Compound & Space group & Case & Theory & Volume [Å³ per atom] & expt. \\
\hline
rock-salt CaSe & Fm-3m, No. 225 & - & DFT (r2SCAN) & 26.2 & - \\
Pd4AuIn & C2/m & at 12 GPa & DFT-PBEsol & 14.8 & - \\
monoclinic Ca2AgCuS4 & C2/m, No. 12 & - & DFT (r2SCAN) & 21.0 & - \\
body-centered cubic V & - & - & MS-PBEl & 13.4 & volume = 13.86 Å³/atom (diffraction) \\
orthorhombic ZrSiC2 & Pmn21, No. 31 & - & DFT-PBEsol & 11.5 & - \\
trigonal ordered Mg0.5Hg0.5S0.25Se0.75 & P3m1, No. 156 & -2% biaxial strain in the (10-10) plane & DFT (r2SCAN) & 26.5 & - \\
orthorhombic ordered Sn0.5Ge0.2Si0.3 & Imm2, No. 44 & -1.6% biaxial strain in the (100) plane & hybrid DFT (HSE06) & 27.0 & - \\
Ti3MoC4 & R-3m & - & optB88-vdW & 10.2 & - \\
B2 CoFe & - & - & MEAM (force field) & 11.7 & volume = 11.66 Å³/atom (diffraction) \\
V2MoO8 & Cmm2 & - & DFT-PBEsol & 12.9 & volume = 13.18 Å³/atom (diffraction) \\
trigonal NaSnIrH6 & P3m1, No. 156 & - & DFT (r2SCAN) & 11.4 & - \\
tetragonal Nb7Pt & I4/mmm, No. 139 & - & r²SCAN+SOC & 17.5 & - \\
monoclinic Sc4SiO8 & C2/m, No. 12 & - & DFT-PBEsol & 11.2 & - \\
monoclinic ordered Cs3AuI0.5Br1.5 & C2, No. 5 & - & DFT-PBEsol & 47.6 & - \\
orthorhombic RuSi & Cmcm, No. 63 & - & PET-MAD-S 1.6 (machine-learned potential) & 14.5 & - \\
hexagonal Y3PdAl5 & P-62m, No. 189 & - & DFT (r2SCAN) & 20.6 & - \\
orthorhombic ZnSiO3 & Amm2, No. 38 & - & DFT (r2SCAN) & 12.9 & ZnSiO3 (C2/c): volume = 11.05 Å³/atom (diffraction) \\
tetragonal MgAg2SnS4 & P-42m, No. 111 & - & DFT (LDA) & 22.9 & - \\
AlGaPN & I-4m2 & - & DFT-PBEsol & 12.9 & - \\
monoclinic KAuCl2 & C2/m, No. 12 & - & optB88-vdW & 36.5 & - \\
Sn9Si & I-4 & - & DFT-PBEsol & 33.1 & - \\
trigonal GeSi10C & P3m1, No. 156 & +1.5% biaxial strain in the (11-20) plane & DFT-PBEsol & 19.0 & - \\
trigonal Sc2HfRh2 & P-3m1, No. 164 & - & MACE-MPA-0 (machine-learned potential) & 20.0 & - \\
SiP & R-3m & -1% biaxial strain in the (0001) plane & BLYP+D3 & 21.6 & unstrained SiP (Cmc21): volume = 20.64 Å³/atom (293 K, diffraction) \\